When Nb3Pd2 (space group I4/mmm) (+3% biaxial strain in the (001) plane) is calculated with DFT-r2SCAN (remark: without LO-TO splitting), the highest zone-center phonon frequency is 230 cm-1.
When B₃N₂As (space group C222) is calculated with HSEsol, the theoretical smallest direct gap is 1.568 eV.
When KNa₂BiBr₆ (space group R3) ((0001) biaxial strain, ε = +0.8%) is calculated with MACE-MPA-0 (machine-learned potential), the lowest optical phonon at the zone centre (negative if imaginary) is 40.62 cm⁻¹.
When Ba₂InO₃Br (space group P4/nmm) ((001) biaxial strain, ε = +1%) is calculated with DFT-r2SCAN, the energy relative to the unstrained cell is 1.827 meV/atom and the mean in-plane stress, positive in tension is 1.430 GPa.
We ran DFT-HSE06 on CaSnN₂ (space group I4̄2d) (remark: without LO-TO splitting) and found that its highest zone-center phonon frequency is 687 cm-1.
In experiments on Tl3AsSe3 (R3m), the volume is 28.50 Å³/atom (diffraction). We ran PET-OMAD-S (machine-learned potential) on thallium arsenic selenide (space group R3m) and found that its volume is 27.8 Å³/atom.
We ran SevenNet-0 (machine-learned potential) on BeAgAuGeO₄ (space group I4̄) and found that its volume is 12.4 Å³/atom.
We ran vdW-DF2 on Ba₂MgSbO₆ (space group Fm3̄m) and found that its volume is 14.8 Å³/atom.
When Ti2Sn3C5 (space group R3m) is calculated with DFT-PBEsol, the static dielectric constant is 19.6.
We ran DFT-r2SCAN on Mg₂Zn₂S₃Te (space group R3m) ((0001) biaxial strain, ε = -0.75%) and found that its energy relative to the unstrained cell is 0.932 meV/atom and its mean in-plane stress, positive in tension is -0.862 GPa.
We ran PET-OMat-S (machine-learned potential) on Rh₄CuAl₅ (space group P4/mmm) and found that its bulk modulus is 169 GPa.
When Cs₂Na₂CdP₂ (space group R3̄m) is calculated with DFT-PBEsol, the elastic Debye temperature is 124.8 K.
When YTiWIr₂ (space group I4̄m2) is calculated with PBEsol+DMFT, the theoretical band gap is 0.00 eV.
When NbV₂Au₉ (space group P3̄m1) is calculated with DFT-r2SCAN, the formation energy is 0.06 eV/atom.
We ran DFT-PBEsol on Ca₄BiS₂Br (space group I4/mmm) and found that its hole mass (harmonic mean over directions) is 0.343 m_e, its shear modulus (Hill average) is 28.74 GPa, its Young's modulus (Hill average) is 70.91 GPa, its elastic constant C11 is 105.2 GPa, its elastic constant C12 is 16.23 GPa and its elastic constant C13 is 16.08 GPa.
When unstrained SnO2 (P42/mnm) is measured, the band gap is 3.6 eV (300 K, optical). We ran DFT-HSE06 on rutile tin dioxide (space group P4₂/mnm) (strained +1.5% in shear between [100] and [001]) and found that its theoretical smallest direct gap is 2.794 eV.
When KSrTi2O6 (space group P4/mmm) is calculated with SevenNet-0 (machine-learned potential), the formation energy is -2.74 eV/atom.
We ran HSE06+D3(BJ) on CuAlCOCl₄ (space group P1̄) (remark: doubtful: the cell may not be fully relaxed) and found that its theoretical band gap is 5.52 eV.
When Hf₃Zr₂TiSn₂ (space group Fmmm) is calculated with PET-OMat-S (machine-learned potential), the bulk modulus is 102 GPa.
We ran PET-OMat-S (machine-learned potential) on TaNbPd₁₀ (space group C2/m) and found that its shear modulus (Hill average) is 72.89 GPa, its Young's modulus (Hill average) is 192.0 GPa, its Poisson's ratio (Hill average) is 0.317, its longitudinal speed of sound in a polycrystal is 4.780 km/s, its transverse speed of sound in a polycrystal is 2.475 km/s and its elastic Debye temperature is 330.4 K.
When As₂S₂Se (space group R3̄m) is calculated with DFT (LDA), the lowest optical phonon at the zone centre (negative if imaginary) is 48.29 cm⁻¹.
We ran HISS on Ru2SiP (space group P4/mmm) and found that its theoretical band gap is 0.00 eV.
When La₂Au (space group R3̄m) (at the lattice parameters of La₂Rh) is calculated with LDA (VWN), the density of states within about 0.2 eV of the Fermi level is 1.286 states/eV per atom and the mean Fermi velocity is 3.049 10⁵ m/s.
We ran TASK on CsAuO2 (space group C2/m) and found that its onset of strong absorption (10 per μm) is 3.617 eV, its reflectance at 589 nm is 12.64 %, its refractive index at 589 nm is 2.103, its extinction coefficient at 589 nm is 0.022, its refractive index at 193 nm is 1.695 and its extinction coefficient at 193 nm is 0.217.
When RuCo₂GeSi₂ (space group P4mm) is calculated with LDA+SOC, the net magnetic moment is 0.09 μB/atom.
We ran r2SCAN+rVV10 on Ge2SO3 (space group P21) and found that its volume is 16.7 Å³/atom.
We ran DFT-HSE06 on Sr₂Fe₂OSe₂F₂ (space group I4/mmm) (under 4 GPa) and found that its net magnetic moment is 0.89 μB/atom.
When Li₂BaSnTe₂Se₂ (space group Fmm2) is calculated with DFT-HSE06, the theoretical smallest direct gap is 1.804 eV.
When W₃Ru (space group Fm3̄m) (at the lattice parameters of Nb₃Ru) is calculated with DFT-PBEsol, the theoretical band gap is 0.00 eV.
When NiAu₃ (space group P4/mmm) is calculated with DFT-r2SCAN, the lattice constant a is 2.925 Å, the lattice constant c is 7.354 Å, the density is 17.15 g/cm³ and the mean distance to the nearest neighbour is 2.700 Å.
We ran PET-OMat-S (machine-learned potential) on Mg₂Rh₃In (space group Cmmm) (uniaxial strain ε = -1.5% along [100]) and found that its lowest optical phonon at the zone centre (negative if imaginary) is 78.56 cm⁻¹.
When Zr2SnS5Se (space group P3m1) (at 2 GPa) is calculated with HSE06+D3(BJ), the lowest optical phonon at the zone centre (negative if imaginary) is 36.20 cm⁻¹.